DFT results

formula; symmetry; system; method; remark; result; observed
RhPt4Al5; P4/m, #83; -; HSE12s+SOC; -; theoretical VBM–CBM gap 0.0 eV; -
LiBeP; R-3m; -; DFT-PBEsol; -; enthalpy of formation -0.5 eV atom⁻¹; -
CsInO2; R-3m, #166; -; r2SCAN+rVV10; -; atomic volume 17 Å^3/atom; -
Al4SnSiSe2; I-4, #82; -; DFT-PBEsol; doubtful; static k value 15; -
Zr3PdAl3Ge2; P-62m, #189; -; DFT-HSE06; doubtful: it includes the strain energy of another functional's geometry; enthalpy of formation -0.8 eV atom⁻¹; -
1T-VS2; P-3m1; -1.2% uniaxial strain along [11-20]; r2SCAN+D3(BJ); -; net magnetization 0.3 Bohr magnetons per atom; -
ZrNi3B; Pm-3m, #221; -; GAM; -; lowest zone-center optical phonon frequency (negative if imaginary) -84.82 cm-1; -
Pb6MgSe7; I4/mmm, #139; -; DFT-r2SCAN; -; "ρ 7.568 g/cm³; ⟨d_NN⟩ 2.909 Å; cell length a 4.333 Å; lattice constant c 42.55 Å; mean Mg-site bond distance (CN = 6) 2.939 Å"; -
Hf2MoCu; P4/mmm, #123; -; DFT-PBEsol; -; electron-phonon resistivity at 300 K 24 uOhm cm; -
KTl2TaO4; Cm, #8; -; N12; -; theoretical VBM–CBM gap 3.2 eV; -
HfNbMn2; P4/mmm; -; PET-OMat-S (machine-learned potential); -; bulk modulus K 170 GPa; -
bismuth sulfide; R-3c, #167; uniaxially strained by +1.6% along [0001], zero transverse strain; DFT-HSE06; -; lowest zone-center optical phonon frequency (negative if imaginary) 22.92 cm-1; -
cubic perovskite BaNbO3; Pm-3m, #221; -; HISS; -; theoretical VBM–CBM gap 0.0 eV; -
Ca3Al2As4; C2/c, #15; -; DFT-r2SCAN; -; atomic volume 24 Å^3/atom; -
BiAlO3; R-3; on the lattice of BiGaO3; revTPSS; -; theoretical VBM–CBM gap 3.1 eV; -
Ir6Zn3Al2Ga; Immm; -; DFT-r2SCAN; -; lowest zone-center optical phonon frequency (negative if imaginary) 85.10 cm-1; -
Cd2AlAsN4; Pmn21; -; DFT-PBEsol; doubtful; "⟨ε_∞⟩ 6.513; polarization-averaged long-wavelength refractive index 2.552"; -
CaMn2As2; P-3m1, #164; -; DFT-HSE06; not the ground state; atomic volume 23 Å^3/atom; -
Zr4C2AsSe; P-6m2, #187; -; DFT-r2SCAN; -; enthalpy of formation -1.3 eV atom⁻¹; -
magnesium cyanamide; R-3m, #166; (0001) in-plane biaxial strain of +2%, no out-of-plane cell relaxation; DFT-r2SCAN; -; "strain energy per atom 5.217 meV per atom; half-trace of the in-plane stress tensor (compression negative) 3.682 GPa"; -
Nb4W5; P-3m1; -; r2SCAN+SOC; doubtful; density of states within about 0.2 eV of the Fermi energy 0.528 states/eV per atom; -
TaIr2Cu; P4/mmm, #123; in the TaCo2Cu lattice; DFT-HSE06; -; density of states within about 0.2 eV of the Fermi energy 0.108 states/eV per atom; -
YAgPb2S4; P2/m, #10; in the YAgSn2S4 lattice; DFT-r2SCAN; without LO-TO splitting; ω_max(Γ) 295 cm-1; -
Ca2Pd3Si; R-3m, #166; +2% (11-20) biaxial strain; DFT-r2SCAN; -; "cell length a 5.666 Å; lattice constant c 12.28 Å; ρ 6.345 g/cm³; ⟨d_NN⟩ 2.733 Å; shortest Ca–X distance (X in the first shell) 2.980 Å; distance from Ca to its farthest first-shell neighbor 3.404 Å"; -
ZnPbAs2; I-42d, #122; under 2 GPa pressure; MACE-MPA-0 (machine-learned potential); -; lowest zone-center optical phonon frequency (negative if imaginary) 46.27 cm-1; -
Cd3MgS2Te2; R3m; -; DFT-r2SCAN; -; "ρ 4.783 g/cm³; ⟨d_NN⟩ 2.610 Å; cell length a 4.375 Å; lattice constant c 42.78 Å; mean distance between the Mg site and its first-shell neighbors 2.437 Å"; -
C15 TiCo2; Fd-3m; -; WC; -; atomic volume 12 Å^3/atom; volume = 12.55 Å³/atom (diffraction)
Ti4Pt4In2BiSb; I-4, #82; -; DD-r2SCANH+SOC; -; theoretical VBM–CBM gap 1.1 eV; -
Rb2GeF2Cl4; C2/m; -; DFT-r2SCAN; -; conduction-band effective mass 0.77 m_0; -
Pb4SSe2Te; R3m, #160; -; DFT-r2SCAN; doubtful; conduction-band effective mass 0.16 m_0; -
MgCu4Sn; F-43m, #216; -1% (001) biaxial strain; PET-OMAD-S (machine-learned potential); -; atomic volume 14 Å^3/atom; -
K3Ag2AuF6; C2/m; -; HISS+SOC; doubtful; hole conductivity effective mass (directional harmonic mean) 2.716 m_0; -